Calculated properties

Formula, Space group, System, Theory, Remark, Result, lab value
MgCd₂, C2/m, +1% (001) biaxial strain, PBEsol, -, mean atomic volume 20.8 Å³ per atom, -
InScSTe₂, -, "isolated sheet, strained +2% along both in-plane axes", PBEsol, -, theoretical E_g 0.44 eV, -
InAl2Sb3, I-4m2, -, PET-OMAD-S (machine-learned potential), -, B_0 47 GPa, -
Ti₃Mo₃Co₇, R3m, -, PET-OMAD-S (machine-learned potential), -, mean atomic volume 12.3 Å³ per atom, -
NiIn₂O₄, I4/mmm, -, WC, -, net magnetic moment μ 0.09 μB/atom, -
ordered Ba₁.₅Sr₀.₅OI₂, Cm, uniaxial strain ∥ [010]: -3.6%, PBE, -, first-shell O bond distance (max.) 2.540 Å; mean strain normal to the load axis 1.715 %, -
PtNi₃Ge₂Si₂, Pm, -, PBEsol, -, crystal density 8.966 g/cm3; average nearest-neighbor distance 2.326 Å; length of lattice vector a 5.315 Å; lattice constant b 3.459 Å; cell length c 5.769 Å; β (conventional cell) 90.41 degrees, -
Nb3V2N5, C2/m, -, PBE, not the ground state, formation energy -0.95 eV/atom, -
MgZnO2, R3m, +1.2% biaxial strain in the (0001) plane, r2SCAN, -, lattice strain Δd/d_0 of the (0001) planes -0.857 %, -
Al₃PAs₂, P3m1, -, PBE+D3(BJ), -, theoretical E_g 1.46 eV, -
Co₂ZrSi₂, I4/mmm, -1.5% (001) biaxial strain, PBEsol, -, length of lattice vector a 3.647 Å; cell length c 9.691 Å; crystal density 6.832 g/cm3; average nearest-neighbor distance 2.335 Å; shortest Co–neighbor distance in the first coordination shell 2.210 Å; first-shell Co bond distance (max.) 2.210 Å, -
Ti₂SiO₆, C2, -, AM05, doubtful, mean atomic volume 17.8 Å³ per atom, -
Sc₂AlGaSiO₈, Cm, -, PBEsol, -, theoretical minimum direct band gap 3.762 eV, -
WSe₂, -, "isolated sheet, strained +1% along both in-plane axes", PBEsol, without LO-TO splitting, highest phonon wavenumber at q = 0 (without LO–TO splitting) 306 1/cm, -
A-type Sc₂O₃, -, -, PBEsol, -, lowest zone-centre optic mode frequency (negative when imaginary) 186.9 1/cm; one-third of the trace of the high-frequency dielectric tensor 5.195; polarization-averaged long-wavelength refractive index 2.279; optical anisotropy Δn (n_e − n_o) -0.108, "Sc2O3 (Ia-3): electronic permittivity = 4 (square of refractive index), refractive index = 1.91"
Y₂ZrO₅, C2/c, -, MACE-MPA-0+D3(BJ) (machine-learned potential), -, lowest zone-centre optic mode frequency (negative when imaginary) 89.85 1/cm, -
Al7P6As, Cm, -, r2SCAN+D3(BJ)-ATM, doubtful, m_e* 0.32 m_0, -
Zn₇S₂Se₅, R3m, -, SevenNet-l3i5 (machine-learned potential), -, B_0 62 GPa, -
CsAg₃O₂, P-3m1, -, PBE, -, elastic stiffness coefficient c44 1.31 GPa, -
WCoGe₂Si₂, P4/mmm, -, MACE-MPA-0 (machine-learned potential), -, elastic stiffness coefficient c44 84.16 GPa; Poisson's ratio (Voigt–Reuss–Hill average) 0.279; isotropic aggregate V_P 5.704 km s⁻¹; transverse wave speed c_T in a polycrystalline solid 3.160 km s⁻¹; θ_D from the mean sound velocity 439.3 K, -
ordered Lu₂In₂Al₀.₅Ga₀.₅N₅, Pm, -, PBEsol, -, avg. NN distance at the Lu site (6 neighbors) 2.309 Å, -
ScTe, P6₃/mmc, -, PBE, doubtful: it includes the strain energy of another functional's geometry, formation energy -1.16 eV/atom, -
Y₆Co₂In, Immm, -, PBE, -, formation energy -0.28 eV/atom, -
TiPtSe₂Te₂, -, "isolated sheet, +1% uniaxial strain along the shortest lattice vector", r2SCAN, doubtful, WF 4.42 eV, -
M'-type GdTaO₄, -, -, PBEsol, -, formation energy -3.34 eV/atom, -
PbNi₃Sn₄O₁₂, Im-3, -, PBE+U, -, maximum local spin moment 1.790 Bohr magnetons, -
Mn2O3, R-3c, spins ferromagnetic, revPBE+U, -, maximum local spin moment 3.697 Bohr magnetons, "Mn2O3 (Pbca): ordered moment = 3.5 μB (for Mn, 2 K, neutron powder diffraction)"
Hf₃Si₃N₈, R3, uniaxial strain ∥ [1-100]: +1%, PBEsol, -, E_strained − E_unstrained 0.570 meV per atom; tension-positive uniaxial stress 1.676 GPa, -
ScCu₂InO₄, P-3m1, -3% (0001) biaxial strain, r2SCAN, -, average in-plane stress (tensile positive) -7.301 GPa, -
VTaO₄, Cmc2₁, at p = 10 GPa, r2SCAN, -, length of lattice vector a 3.604 Å; lattice constant b 15.11 Å; cell length c 4.979 Å; crystal density 7.247 g/cm3; average nearest-neighbor distance 1.902 Å, -
Pd5AuSn2, Pmm2, at 2.5 GPa, LDA, -, electronic DOS g(E_F) 0.404 states/eV per atom, -
wurtzite GaN, P6₃mc, uniaxial strain ∥ [1-100]: -2.4%, PBEsol, -, E_strained − E_unstrained 6.090 meV per atom; tension-positive uniaxial stress -6.965 GPa, -